D019 Ni3In, (10-10) facet, thickness t = 4.6 Å
functional: PBEsol+SOC
work function φ: 4.5 eV

ordered In0.4Ga0.6As0.8Sb0.2 [Cm, monoclinic], neutral Cu interstitial defect, relative to the pure elements, supercell of 30 atoms
functional: optPBE-vdW
energy of formation: 1.5 eV

orthorhombic Mo2C, (110) facet, thickness t = 11.1 Å
functional: r2SCAN+SOC
calculated E_gap: 0.0 eV
expt.: bulk Mo2C (Pbcn): band gap 0 eV (a metal, no gap)

TaNi2Al, slab cut parallel to the (110) plane, roughly 13 Å in thickness, outermost Ni sites occupied by Fe
functional: DFT (PBEsol)
density of electronic states g(E) within roughly 0.2 eV on either side of the Fermi level: 0.829 states/eV per atom
spin polarisation in the vicinity of the Fermi level: -4.82 %
max. atomic spin moment ms: 0.341 μB

ordered BaMg2Sb0.5As0.5Bi [Cm, monoclinic]
functional: DFT (r2SCAN)
calculated E_gap: 1.0 eV

D022 TaAl3, substitutional Sn on the Ta site, sublattice concentration 1/9
functional: DFT (r2SCAN)
unit cell dimension a: 3.879 angstrom
c: 8.511 angstrom
mean distance between the dopant and its 12 nearest neighbours: 2.911 angstrom
volume change per atom: 2.331 %

PbCl3 [Fm-3m, cubic]
functional: DFT (PBEsol)
ΔHf: -0.8 eV atom⁻¹

AgZnPS4 [I-4, tetragonal]
functional: WC
ΔHf: -0.4 eV atom⁻¹

Hf3ZrC2Sn2 [P3m1]
functional: DFT (PBEsol)
ΔHf: -0.9 eV atom⁻¹

hcp Mg [P63/mmc], neutral Mg vacancy, 36-atom cell, from the pure elements
functional: DFT (r2SCAN)
remark: doubtful
energy of formation: 1.0 eV
expt.: Mg (hcp, P63/mmc): vacancy formation energy 0.79 eV (one of two values listed)

Nb3S4 [P6_3/m, hexagonal], substitutional K on the Nb site, sublattice concentration 1/12
functional: DFT (PBEsol)
density of electronic states g(E) within roughly 0.4 eV on either side of the Fermi level: 0.421 states/eV per atom

VWGe4 [P4/mmm, tetragonal]
functional: DFT (PBEsol)
lowest zone-centre optic mode frequency (negative when imaginary): 122.0 cm^-1

MnCoNiSe3 [P2_1/m, monoclinic], isolated sheet, thickness 1 layer
functional: DFT (r2SCAN)
remark: doubtful
work function φ: 5.2 eV

SrHN [Cmcm, orthorhombic], substitutional O on the N site, sublattice concentration 1/16
functional: DFT (r2SCAN)
calculated largest energy gap near the Fermi level: 1.452 eV
calculated energy gap between occupied and unoccupied states: 0.000 eV

PtNiF2 [R-3m, rhombohedral], (11-20) facet, thickness t = 4.2 Å
functional: hybrid DFT (HSE06)
calculated E_gap: 0.0 eV

Hf2Zr3NbN6 [P4mm, tetragonal]
functional: DFT (r2SCAN)
density of electronic states g(E) within roughly 0.4 eV on either side of the Fermi level: 0.330 states/eV per atom

SrCa2YPd [P2/m, monoclinic], substitutional Pt on the Pd site, sublattice concentration 1/6
functional: DFT (PBEsol)
density of electronic states g(E) within roughly 0.4 eV on either side of the Fermi level: 0.857 states/eV per atom

Ba8Pt3Pd2 [C2/m]
functional: hybrid DFT (HSE06)
density of electronic states g(E) within roughly 0.4 eV on either side of the Fermi level: 0.445 states/eV per atom

Ta2NbW5 [I4/mmm, tetragonal]
functional: rev-vdW-DF2
calculated E_gap: 0.0 eV

MgGa2Te4 [C2, monoclinic]
functional: B3PW91
calculated E_gap: 2.6 eV

Ga3BNAs3 [Cm, monoclinic]
functional: mBEEF
density of electronic states g(E) within roughly 0.2 eV on either side of the Fermi level: 0.053 states/eV per atom

SrHfPd2 [P4/mmm, tetragonal], (110) facet, thickness t = 4.8 Å
functional: DFT (r2SCAN)
density of electronic states g(E) within roughly 0.2 eV on either side of the Fermi level: 0.665 states/eV per atom

Ta4CoP [P4/mcc, tetragonal]
functional: HSEsol
density of electronic states g(E) within roughly 0.4 eV on either side of the Fermi level: 0.436 states/eV per atom

HfZrMoZn [P4mm, tetragonal], substitutional Nb on the Zr site, sublattice concentration 1/8
functional: GAM
remark: doubtful: it includes the strain energy of another functional's geometry
substitution energy E_sub: 0.2 eV